First-principles data

| Crystal | Space group | System | Method | Remark | Result | experiment |
|---|---|---|---|---|---|---|
| B4N3P | P3m1 | - | PET-MAD-S 1.6 (machine-learned potential) | - | lowest zone-centre optic mode frequency (negative when imaginary) 230.8 cm^-1 | - |
| C54 TiGe2 | Fddd | (100) surface, 3.7 Å film | rev-vdW-DF2 | - | work function 4.06 eV | - |
| C54 TiSi2 | Fddd | neutral Si-on-Ti antisite, under -3% of biaxial strain in the (010) plane, 36-atom cell, Si-rich | DFT (r2SCAN) | doubtful: it includes the strain energy of another functional's geometry | E_form 3.16 eV | - |
| ZrTi3O8 | Pm | neutral O vacancy (site 8 of 8), supercell of 24 atoms | DFT-PBE | - | theoretical largest gap near E_F 2.860 eV; theoretical gap between the highest occupied and lowest unoccupied levels 0.171 eV | - |
| KAlMo2O8 (10-10) | P-3m1 | d_slab = 9.7 Å | DFT (r2SCAN) | - | surface energy σ 2.23 J/m^2 | - |
| MnS | Fm-3m | - | DFT-PBE | not the ground state | electronic DOS in a window of about ±0.4 eV centered on the Fermi energy 0.611 states/eV per atom; spin polarization near E_F -19.29 %; largest on-site spin moment 3.882 μB | ordered moment = 4.54 μB (for Mn, at 4.2 K, by neutron diffraction) |
| chalcopyrite AgInS2 | I-42d | - | HSE06@PBE | - | theoretical energy gap 1.32 eV | band gap = 1.9 eV (chalcopyrite, 298 K, low-temperature form) |
| Pt5InP | P4/mmm | - | DFT-PBEsol | - | electronic DOS in a window of about ±0.4 eV centered on the Fermi energy 0.264 states/eV per atom | - |
| ZrTaC2 | R-3m | neutral Ta vacancy, supercell of 28 atoms | DFT (r2SCAN) | - | electronic DOS in a window of about ±0.4 eV centered on the Fermi energy 0.219 states/eV per atom | - |
| NbMo2 | Fmmm | Ta replacing Nb, x_Ta = 8.33% | DFT-PBE | - | cell parameter a 3.202 Å; b-axis lattice constant 4.565 Å; unit-cell parameter c 13.52 Å; ⟨d⟩ from the doped site to its 8 NNs 2.797 Å; change in average atomic volume 0.040 % | - |
| AlSb | F-43m | - | MACE-MPA-0 (machine-learned potential) | - | bulk modulus K 54 GPa | bulk modulus = 58 GPa (zincblende) |
| MoW2S3Te3 | - | two-dimensional crystal | DFT-PBEsol | doubtful | E_vac − E_CBM 4.74 eV | - |